KHSe₃ in P1̄, (001)-oriented surface, 12.6 Å film by hybrid DFT (HSE06) → valence band maximum below the vacuum level 5.35 eV
tetragonal YLiF₄, (001)-oriented surface, 5.3 Å film by vdW-DF-cx → valence band maximum below the vacuum level 8.66 eV
Pb₂CaO₂Cl₂, 2D sheet by DFT (PBEsol) → valence band maximum below the vacuum level 6.10 eV
LiMgH3 in R-3, (11-20) surface, 9.9 Å film by vdW-DF-cx → valence band maximum below the vacuum level 5.24 eV
ordered In₀.₆₂₅Ga₀.₃₇₅Te₀.₂₅Se₀.₇₅ in Cm, 2D sheet, 1 layer by HSE06+D3 → valence band maximum below the vacuum level 6.18 eV
RhCs₂F₄Cl₂ in I4/mmm, (100)-oriented surface, 3.5 Å film by hybrid DFT (HSE06) → valence band maximum below the vacuum level 7.31 eV
Cd₃O₂S in Cc, (010)-oriented surface, 5.7 Å film by r²SCAN+rVV10 → valence band maximum below the vacuum level 6.16 eV
Zn2STe in R3m, (11-20) surface, 6.1 Å film by DFT (LDA) → valence band maximum below the vacuum level 5.74 eV
WZrBaN₄ in P2₁/m, (100)-oriented surface, 10.9 Å film by hybrid DFT (HSE06) → valence band maximum below the vacuum level 5.30 eV
Sb₆STe₈, neutral tellurium-site vacancy (V_Te) (site 2 of 3) in a sheet, 30-atom cell by HLE17 (remark: doubtful) → valence band maximum below the vacuum level 6.36 eV
monazite-type SrSeO₄, (001)-oriented surface, 3.5 Å film by mBEEF → valence band maximum below the vacuum level 7.64 eV
BiInS₂ in C2/m, (010)-oriented surface, 3.7 Å film by HISS (remark: doubtful: this k-mesh is coarse for a metal) → valence band maximum below the vacuum level 5.92 eV
CdPb₃SeTe₃ in Cm, (010)-oriented surface, 8.8 Å film by DFT (PBEsol) → valence band maximum below the vacuum level 4.68 eV
CdSe in P4₂/mnm, (001)-oriented surface, 8.6 Å film by HISS → valence band maximum below the vacuum level 6.64 eV; vs observed: CdSe (P63mc): ionisation energy 6.62 eV (photoemission)
TlSe-type In₀.₅Ga₀.₅Se in I4/mcm, (100)-oriented surface, 4.0 Å film by DFT (PBEsol) → valence band maximum below the vacuum level 5.34 eV
BSe in R3m, 2D sheet, 4 layers by PBEsol+D3(BJ) → valence band maximum below the vacuum level 4.83 eV